Simulation summary

Calculations on Ta3SnS6 (#193) with SevenNet-0 (machine-learned potential) yield a volume of 21.7 Å³/atom.

Calculations on D022 vanadium trialuminide with PW91 yield a formation energy from the elements of -0.29 eV per atom. Measurements on it find a formation enthalpy of -111 kJ/mol (at 298 K, by calorimetry).

With MS2, we obtain for KFeTe2 (#15) a magnetic moment per atom of 0.00 Bohr magnetons per atom.

With DFT (PBEsol), we obtain for ordered Sc0.5Al0.5N (#12) (-2% uniaxial strain parallel to [001]) a volume of 9.7 Å³/atom.

With DFT (PBEsol), we obtain for Y3TaO7 (#20) (+2% uniaxial strain parallel to [010]) a hole effective mass (harmonic mean over directions) of 1.797 m_e, an elastic strain energy of 3.755 meV/atom and a uniaxial stress (tension positive) of 4.802 GPa.

With SevenNet-l3i5 (machine-learned potential), we obtain for ordered Hg0.5Zn0.5S (#8) (biaxially strained by +0.75% in the (010) plane) a volume of 23.7 Å³/atom.

With DFT (PBE), we obtain for BiInS2Te (Imm2) (remark: without LO-TO splitting) a highest phonon wavenumber at q = 0 (without LO–TO splitting) of 299 cm⁻¹.

With DFT (PBE), we obtain for Pd2InSb (#51) (biaxially strained by +2% in the (010) plane) a longest center-to-vertex distance in the Sb coordination polyhedron of 2.787 Å and an ε⊥ (normal to the (010) plane) of -2.742 %.

With r2SCAN meta-GGA, we obtain for ordered Mg0.5Zn0.5GeO2 (#6) (Pm configuration, 42% heteroatomic pairs) an energy difference ΔE with respect to the Pm arrangement having 50% dissimilar-atom pairs of -101.5 meV/atom.

Calculations on SrAl2SnO6 (#155) (at p = 12 GPa) with GLLB-SC yield a computed minimum direct energy gap of 2.611 eV.

Calculations on MgSc2O4 (#227) with r2SCAN meta-GGA yield a computed minimum direct energy gap of 4.497 eV.

Calculations on ordered In0.5Ga0.5AlO3 (#8) (biaxially strained by -2% in the (010) plane) with SevenNet-0 (machine-learned potential) yield an elastic strain energy of 8.051 meV/atom and an average in-plane stress (tensile positive) of -5.782 GPa.

With r2SCAN meta-GGA, we obtain for Ti5SiN8 (F-43m) (+2% biaxial strain in the (001) plane, other dimensions held) a hole effective mass (harmonic mean over directions) of 0.691 m_e, an elastic strain energy of 13.90 meV/atom and an average in-plane stress (tensile positive) of 10.73 GPa.

Calculations on CsRbH2 (R-3m) with PBE+D3 (remark: doubtful) yield a hole effective mass (harmonic mean over directions) of 0.785 m_e.

Calculations on W2MoS3Se3 (#8) (biaxially strained by +0.8% in the (001) plane) with optB88-vdW yield an elastic strain energy of 1.007 meV/atom and an average in-plane stress (tensile positive) of 0.959 GPa.

With r2SCAN+D3(BJ)-ATM+SOC, we obtain for HfZrMo4 (F-43m) (at 15 GPa) a volume of 16.8 Å³/atom.

Calculations on TaMoN (P4/nmm) with DFT (PBEsol) yield a DOS within ~0.2 eV of EF of 0.266 states/eV per atom, a Drude plasma energy ħω_p averaged over directions of 5.657 eV, a Drude ħω_p (ab-plane component) of 6.737 eV, a c-axis unscreened plasma energy of 2.292 eV, an orientationally averaged ρλ figure of merit of 12.77 10⁻¹⁶ Ω m² and a basal-plane ρλ of 9.068 10⁻¹⁶ Ω m².

Calculations on A15 trichromium silicide (at p = 8 GPa) with optB88-vdW yield a volume of 11.1 Å³/atom. Experiment gives Cr3Si (Pm-3n) at ambient pressure a volume of 11.81 Å³/atom (diffraction).

Calculations on P5Br2 (#166) with PBE+D3(BJ) yield a volume of 19.0 Å³/atom.

With r2SCAN meta-GGA, we obtain for Ta2AsP (Imm2) (-1% biaxial strain in the (001) plane) a unit-cell parameter a of 3.331 Å, a unit-cell parameter b of 3.368 Å, a lattice parameter c of 11.69 Å, a mass density of 11.85 g/cm3, an average nearest-neighbour interatomic distance of 2.541 Å and a distance from arsenic to the closest atom in its first coordination shell of 2.587 Å.

With MS2, we obtain for germanium(IV) oxide (GeO2) (#225) (remark: doubtful: it includes the strain energy of another functional's geometry) a formation energy from the elements of -1.01 eV per atom. Measurements on GeO2 (P3121) find a formation enthalpy of -550 kJ/mol (298 K, thermochemical tables).

With DFT (PBE), we obtain for ScCuMn2S4 (P4/mmm) (at 4 GPa) a volume of 15.4 Å³/atom.

With r2SCAN+D3(BJ), we obtain for In2SSe2 (P-3m1) a volume of 24.8 Å³/atom.

Calculations on PtNi3 (#10) with MACE-MPA-0 (machine-learned potential) yield a formation energy from the elements of 0.06 eV per atom.

Calculations on a 2D sheet of HfSSe with DFT-LDA yield a lowest optical-branch frequency at the BZ center (negative for an imaginary mode) of 109.8 cm⁻¹.

With DFT (PBE), we obtain for BaMgS2O7 (#40) (remark: doubtful) a hole effective mass (harmonic mean over directions) of 2.264 m_e.

Calculations on Li4Ag2ZnSi (#160) with DFT (PBEsol) yield a formation energy from the elements of -0.25 eV per atom.

Calculations on ordered In0.5Al0.5P0.5Sb0.5 (#25) (+1.5% uniaxial strain parallel to [100]) with DFT (PBEsol) yield a volume of 27.2 Å³/atom.

With PBE+D3(BJ), we obtain for 1T-titanium(IV) telluride (#164) (using the ZrTe2 cell parameters) a basal-plane ρλ of 24.78 10⁻¹⁶ Ω m² and a c-axis resistivity–mean free path product of 49.20 10⁻¹⁶ Ω m².

With PET-OMat-S (machine-learned potential), we obtain for CrMnB8 (#12) a lowest optical-branch frequency at the BZ center (negative for an imaginary mode) of 243.8 cm⁻¹.

Calculations on Zr2GeO6 (#71) with SevenNet-l3i5 (machine-learned potential) yield a formation energy from the elements of -2.49 eV per atom.

Calculations on ordered Ba0.5Sr0.5TiO3 (#123) (+0.8% uniaxial strain parallel to [001]) with AM05 yield a volume of 12.3 Å³/atom.